Simulation summary

Task: estimate the RPBE result for the (001) surface of Pr2MgIr2 (Immm).
Answer: DFT-RPBE adsorption energy E_ads of O -1.48 eV, CO adsorption energy (RPBE) -2.07 eV and RPBE adsorption energy difference ΔE_O − ΔE_CO 0.60 eV

Task: estimate the optB86b-vdW result for Sn3Te4 (R-3m).
Answer: volume 32 Å³ per atom

Q: What does r2SCAN, for its lowest face give for MgFeIr (P4/nmm)?
A: The surface energy is 0.61 J/m² and the electron work function is 3.10 eV.

Q: What does r²SCAN give for CsCl-type LiAg?
A: The incompressibility is 47 GPa.

Q: What does r2SCAN+rVV10 give for SrCaF4 (P4/mmm, tetragonal)?
A: The magnetization M is 0.0 Bohr magnetons per atom.

Measurements on Sr2NiWO6 (I4/m) find an ordered moment of 1.9 μB (for Ni, give or take 0.2, at 1.5 K, by neutron diffraction, on a powder).
Q: What does r²SCAN give for Sr2NiWO6 (I4/m, tetragonal)?
A: The maximum on-site magnetic moment is 1.66 Bohr magnetons, the magnetisation μ_0M is 0.00 T and the ferromagnetic stabilization energy relative to the lowest competing magnetic order is -24 meV per magnetic atom.

Q: What does r2SCAN+rVV10 give for AgBiTe(20-1) (C2/m, monoclinic) (remark: perhaps lowered by a distortion)?
A: The specific surface energy is 0.3 J/m².

Q: What does r2SCAN+rVV10 give for Zn8TeSe7(331) (F-43m, cubic)?
A: The specific surface energy is 0.7 J/m².

Q: What does r²SCAN give for Zr2Ta2C3 (R-3m, rhombohedral)?
A: The crystal density is 10.28 g/cc, the ΔE vs. competing phases is 6 meV per atom, the cohesive energy is 8.03 eV per atom and the N(E_F) is 0.23 per eV per atom.

Q: What does r²SCAN give for gamma-brass Au5Cd8?
A: The volume is 19 Å³ per atom.

Task: estimate the r²SCAN result for RbPt4Si4 (I4/m, tetragonal).
Answer: formation energy from the elements -0.7 eV per atom

Task: estimate the r2SCAN+rVV10 result for K3ScSb2 (Ibam).
Answer: crystal density 2.87 g/cc, ΔE vs. competing phases -27 meV per atom and cohesive energy 2.87 eV per atom

Task: estimate the r²SCAN result for Zn3WN4 (Pmn21, orthorhombic).
Answer: crystal density 7.41 g/cc, ΔE vs. competing phases -187 meV per atom and cohesive energy 4.35 eV per atom

Task: estimate the a learned potential result for Nb3Se2 (I4/mmm, tetragonal).
Answer: relative energy of the lowest competing CSP structure (this crystal = 0, both MLIP-relaxed) 23 meV per atom

Q: What does r²SCAN give for Hf8RuTe6 (Pmmn, orthorhombic)?
A: The volume is 25 Å³ per atom.

Q: What does r²SCAN give for AuCu3-type YIn3 (Pm-3m, cubic)?
A: The average vacancy-set energy is 0.65 eV.

Task: estimate the r²SCAN result for ZrTiB2 (Amm2, orthorhombic).
Answer: volume 12 Å³ per atom

Q: What does optB86b-vdW give for Ge7RuF32 (I-43m, cubic)?
A: The magnetization M is 0.0 Bohr magnetons per atom.

Task: estimate the HSEsol result for In2TeSe2 (I41md, tetragonal).
Answer: computed direct gap E_g^dir 2.18 eV, computed E_g (with SOC) 2.00 eV, crystal density 5.03 g/cc and ΔE vs. competing phases 1 meV per atom

Q: What does r²SCAN give for La3IrSn (Pnma, orthorhombic)?
A: The crystal density is 7.79 g/cc, the ΔE vs. competing phases is -15 meV per atom, the cohesive energy is 5.29 eV per atom and the N(E_F) is 0.68 per eV per atom.

Q: What does r²SCAN give for LaYCu3 (Cmcm, orthorhombic)?
A: The rigidity modulus is 15 GPa and the Young's modulus is 41 GPa.

Task: estimate the r2SCAN+rVV10 result for TaNbSe (P4/nmm, tetragonal).
Answer: volume 19 Å³ per atom

Q: What does HSE06 give for Be2PN3 (Cmc21)?
A: The n-type Fermi surface complexity factor N_v*K* from HSE06 is 1, the smallest principal electron effective mass (HSE06) is 0.40 m0, the maximum eigenvalue of the electron effective mass tensor at the HSE06 level is 0.79 m0, the min[E_CB2(k) − E_CB1(k)] for k near the CBM (HSE06) is 0.27 eV, the assured Fermi surface complexity factor for electrons from HSE06 is 1 and the assured DOS mass m_d* for electrons from HSE06 is 0.56 m0.

Task: estimate the r2SCAN+rVV10 result for Zn2Sn2As3N (C2, monoclinic).
Answer: incompressibility 78 GPa

Task: estimate the r2SCANh result for cubic In2Ge2O7.
Answer: formation energy from the elements -1.8 eV per atom

Q: What does HSE06+D3 give for SnP2Se3S3 (R3, rhombohedral)?
A: The computed direct gap E_g^dir is 1.75 eV, the computed E_g (with SOC) is 1.57 eV, the crystal density is 4.11 g/cc and the ΔE vs. competing phases is 10 meV per atom.

Q: What does r²SCAN give for La3B6C2N (C2/m, monoclinic)?
A: The volume is 13 Å³ per atom.

Q: What does r2SCAN+rVV10 give for In2AlP3 (Imm2, orthorhombic)?
A: The crystal density is 4.10 g/cc, the ΔE vs. competing phases is 6 meV per atom and the cohesive energy is 3.76 eV per atom.

Q: What does r2SCAN+rVV10 give for the (110) surface of Heusler Ru2TaGa (Fm-3m)?
A: The work function is 4.7 eV.

Task: estimate the r2SCAN+rVV10 result for Lu5In4 (P63/mcm).
Answer: formation energy from the elements -0.5 eV per atom

Task: estimate the PBEsol against the same mixture relaxed again result for LiMgPdSb (F-43m) (compare: mixture).
Answer: ΔE vs. competing-phase mixture (PBEsol) 49 meV per atom

Task: estimate the r²SCAN result for CdRh2O4 (Fd-3m).
Answer: formation energy from the elements -1.1 eV per atom